Calculated properties

DFT (PBEsol) gives Cd₂Mg₂SeTe₃ (space group Cm) a ΔEf of -0.7 eV/atom. PET-OMat-S (machine-learned potential) predicts that Sn₄Pd (space group Ccce) has a ΔEf of -0.2 eV/atom. Experiment gives it a formation enthalpy of -135 kJ/mol. DFT-LDA predicts that ordered Sn₀.₂₅Si₀.₇₅ (space group P3m1) (remark: doubtful: it includes the strain energy of another functional's geometry) has a ΔEf of 0.1 eV/atom. DFT (PBE) gives ZnSiO₃ (space group C2/m) a ΔEf of -2.0 eV/atom. In experiments on ZnSiO3 (orthorhombic, Pbca), the formation enthalpy is -1232 kJ/mol. DFT-LDA predicts that GaInAsSb (space group R3m) has a ΔEf of -0.1 eV/atom. DFT-LDA predicts that MoNbS₃Se (space group P3m1) (remark: doubtful: it includes the strain energy of another functional's geometry) has a ΔEf of -1.0 eV/atom. MACE-MPA-0 (machine-learned potential) predicts that Ge2SSe (space group Pmc21) (remark: doubtful: it includes the strain energy of another functional's geometry) has a ΔEf of -0.2 eV/atom. PBE+D3(BJ) gives a sheet of 6R-TaS₂ (1 layer) a ΔEf of -1.1 eV/atom. MACE-MPA-0 (machine-learned potential) predicts that FeCoB (space group Ima2) has a ΔEf of -0.3 eV/atom. MACE-MPA-0 (machine-learned potential) gives Ni₂SrAs₂ (space group I4/mmm) a ΔEf of -0.7 eV/atom. PET-OMAD-S (machine-learned potential) gives Cu₂NI (space group I4̄m2) a ΔEf of 0.3 eV/atom. DFT (PBEsol) predicts that HfZr3C2Si2 (space group Pm) has a ΔEf of -0.5 eV/atom. PET-OMAD-S (machine-learned potential) gives ellisite (Tl3AsS3) (space group R3m) a ΔEf of -0.3 eV/atom. PBE+D3 predicts that Cd₃S₂Se (space group Cm) (remark: doubtful: it includes the strain energy of another functional's geometry) has a ΔEf of -0.7 eV/atom. DFT-LDA predicts that InSc₂N₃ (space group Pmmm) (remark: doubtful: it includes the strain energy of another functional's geometry) has a ΔEf of -1.5 eV/atom. DFT (PBEsol) predicts that Sn₃K₈SiO₁₂ (space group Pm) has a ΔEf of -1.8 eV/atom. r2SCAN meta-GGA gives In₂Al₂Sb₃N (space group Cmm2) a ΔEf of -0.1 eV/atom. PET-OMat-S (machine-learned potential) predicts that ordered Al₀.₆₂₅In₀.₃₇₅N (space group Cm) has a ΔEf of -0.8 eV/atom. MACE-MPA-0 (machine-learned potential) gives Al₃B₂P₂As₃ (space group R3m) a ΔEf of -0.2 eV/atom. PET-OMat-S (machine-learned potential) predicts that SnPb₂SeTe₂ (space group Cm) has a ΔEf of -0.4 eV/atom. PET-OMat-S (machine-learned potential) predicts that ordered Ge₀.₇₅Sn₀.₂₅ (space group C2/m) has a ΔEf of 0.1 eV/atom. MACE-MPA-0 (machine-learned potential) predicts that Ta₄Si₃C (space group Pm3̄m) has a ΔEf of 0.0 eV/atom. r2SCAN+D3(BJ)-ATM predicts that BP (space group R-3m) has a ΔEf of -0.4 eV/atom. Experiment gives BP (phase not stated) a formation enthalpy of -27.6 kcal/mol (298 K, crystalline, fluorine bomb calorimetry). r2SCAN meta-GGA predicts that chalcopyrite-type SnZnSb₂ has a ΔEf of -0.1 eV/atom.